TiAl (I41/amd)
functional: DFT-PBE
density of states within about 0.2 eV of the Fermi level: 0.561 states/eV per atom
mean Fermi velocity: 3.044 10⁵ m/s

Be (P63/mmc)
functional: PBE+D3
density of states within about 0.2 eV of the Fermi level: 0.057 states/eV per atom
Drude plasma energy (mean over directions): 5.761 eV
Drude plasma energy (in the basal plane): 6.180 eV
Drude plasma energy (along c): 4.816 eV
resistivity times mean free path, ρλ (mean over directions): 18.89 10⁻¹⁶ Ω m²
resistivity times mean free path, ρλ (in the basal plane): 16.77 10⁻¹⁶ Ω m²

B19 IrW, +1.5% biaxial strain in the (001) plane, other dimensions held
functional: DFT-r2SCAN
density of states within about 0.2 eV of the Fermi level: 0.599 states/eV per atom
mean Fermi velocity: 5.900 10⁵ m/s
Drude plasma energy (mean over directions): 6.471 eV
resistivity times mean free path, ρλ (mean over directions): 7.796 10⁻¹⁶ Ω m²
energy relative to the unstrained cell: 17.67 meV/atom
mean in-plane stress, positive in tension: 12.27 GPa

Ti$_{2}$HfC$_{3}$ (#164)
functional: DFT-PBEsol
density of states within about 0.2 eV of the Fermi level: 0.149 states/eV per atom
shear modulus (Hill average): 184.1 GPa
Young's modulus (Hill average): 446.1 GPa
elastic constant C11: 498.1 GPa
elastic constant C12: 131.7 GPa
elastic constant C13: 144.2 GPa

Hf$_{2}$CO (#166)
functional: optB88-vdW
density of states within about 0.2 eV of the Fermi level: 0.270 states/eV per atom
mean Fermi velocity: 6.939 10⁵ m/s

Sr (#229)
functional: DFT (LDA)
density of states within about 0.2 eV of the Fermi level: 0.832 states/eV per atom
mean Fermi velocity: 3.320 10⁵ m/s
Drude plasma energy (mean over directions): 2.689 eV
resistivity times mean free path, ρλ (mean over directions): 30.10 10⁻¹⁶ Ω m²

ZnLa (#221), -1% biaxial strain in the (110) plane
functional: DFT-PBEsol
density of states within about 0.2 eV of the Fermi level: 0.993 states/eV per atom
mean Fermi velocity: 4.482 10⁵ m/s
Drude plasma energy (mean over directions): 5.154 eV
resistivity times mean free path, ρλ (mean over directions): 10.49 10⁻¹⁶ Ω m²
energy relative to the unstrained cell: 1.719 meV/atom
mean in-plane stress, positive in tension: -1.140 GPa

rock-salt HfN (#225)
functional: optB88-vdW
density of states within about 0.2 eV of the Fermi level: 0.307 states/eV per atom
mean Fermi velocity: 10.91 10⁵ m/s
Drude plasma energy (mean over directions): 9.201 eV
resistivity times mean free path, ρλ (mean over directions): 6.580 10⁻¹⁶ Ω m²
measured: HfN (Fm-3m): plasma energy 8.01 eV (film, 295 K, Drude-Lorentz fit to published optical spectra)

HgS (#152)
functional: DFT-PBEsol
density of states within about 0.2 eV of the Fermi level: 0.320 states/eV per atom
energy relative to the zinc blende structure: 118.2 meV/atom

HgY (#221)
functional: DFT-PBEsol
density of states within about 0.2 eV of the Fermi level: 1.044 states/eV per atom
mean Fermi velocity: 3.591 10⁵ m/s
shear modulus (Hill average): 27.60 GPa
Young's modulus (Hill average): 73.70 GPa
elastic constant C11: 96.45 GPa
elastic constant C12: 63.57 GPa

AuLiGe (#194)
functional: DFT-r2SCAN
density of states within about 0.2 eV of the Fermi level: 0.275 states/eV per atom
shear modulus (Hill average): 20.74 GPa
Young's modulus (Hill average): 56.91 GPa
Drude plasma energy (mean over directions): 6.709 eV
Drude plasma energy (in the basal plane): 6.032 eV
Drude plasma energy (along c): 7.892 eV

AuCu3-type In$_{3}$Sc
functional: r2SCAN+rVV10
remark: doubtful
density of states within about 0.2 eV of the Fermi level: 0.479 states/eV per atom
mean Fermi velocity: 6.043 10⁵ m/s

Al, -0.5% uniaxial strain along [110]
functional: DFT-r2SCAN
density of states within about 0.2 eV of the Fermi level: 0.347 states/eV per atom
mean Fermi velocity: 15.40 10⁵ m/s
Drude plasma energy (mean over directions): 12.39 eV
resistivity times mean free path, ρλ (mean over directions): 5.306 10⁻¹⁶ Ω m²
energy relative to the unstrained cell: 0.272 meV/atom
uniaxial stress, positive in tension: -0.859 GPa
measured: unstrained Al (Fm-3m): plasma energy 15.2 eV (from fit of measured dielectric function to free-electron model, optical), product of resistivity and mean free path 7.6 10⁻¹⁶ Ω m² (single crystal, by Fuchs' model, residual resistivity against thickness)

A15 OsNb$_{3}$
functional: DFT-r2SCAN
density of states within about 0.2 eV of the Fermi level: 0.610 states/eV per atom

fluorite-type LuH$_{2}$ (#225)
functional: DFT-r2SCAN
density of states within about 0.2 eV of the Fermi level: 0.178 states/eV per atom
mean Fermi velocity: 7.779 10⁵ m/s

WVCS (#160)
functional: DFT (LDA)
density of states within about 0.2 eV of the Fermi level: 0.721 states/eV per atom
mean Fermi velocity: 3.505 10⁵ m/s

Cu$_{2}$LuSi$_{2}$ (#139), on the lattice of CaCu2Si2
functional: DFT-PBE
density of states within about 0.2 eV of the Fermi level: 0.251 states/eV per atom

SrZn2Sb2 (P-3m1), on the lattice of CaZn2Sb2
functional: PBE+D3(BJ)
remark: doubtful
density of states within about 0.2 eV of the Fermi level: 0.048 states/eV per atom

AlB2-type ScB$_{2}$
functional: DFT-PBEsol
density of states within about 0.2 eV of the Fermi level: 0.307 states/eV per atom
mean Fermi velocity: 6.066 10⁵ m/s
Drude plasma energy (mean over directions): 5.666 eV
Drude plasma energy (in the basal plane): 5.804 eV
Drude plasma energy (along c): 5.379 eV
resistivity times mean free path, ρλ (mean over directions): 9.668 10⁻¹⁶ Ω m²

GaBiN$_{2}$ (#115)
functional: WC
density of states within about 0.2 eV of the Fermi level: 0.225 states/eV per atom
mean Fermi velocity: 3.802 10⁵ m/s

NbVCB (#156), on the lattice of VNbCN
functional: DFT-PBEsol
density of states within about 0.2 eV of the Fermi level: 0.505 states/eV per atom
mean Fermi velocity: 4.085 10⁵ m/s
Drude plasma energy (mean over directions): 4.992 eV
Drude plasma energy (in the basal plane): 5.200 eV
Drude plasma energy (along c): 4.545 eV
resistivity times mean free path, ρλ (mean over directions): 8.839 10⁻¹⁶ Ω m²

FeSi-type GaPd
functional: DFT (LDA)
density of states within about 0.2 eV of the Fermi level: 0.270 states/eV per atom

CoGa (Pm-3m), on the lattice of RuGa
functional: DFT-PBE
density of states within about 0.2 eV of the Fermi level: 0.676 states/eV per atom
mean Fermi velocity: 3.004 10⁵ m/s
spin polarisation near the Fermi level: 42.83 %
largest spin moment on one atom: 0.294 μB

bcc Li
functional: DFT-PBEsol
density of states within about 0.2 eV of the Fermi level: 0.480 states/eV per atom
mean Fermi velocity: 8.381 10⁵ m/s
Drude plasma energy (mean over directions): 6.715 eV
resistivity times mean free path, ρλ (mean over directions): 9.429 10⁻¹⁶ Ω m²
measured: plasma energy 6.4 eV (Drude fit to optical data)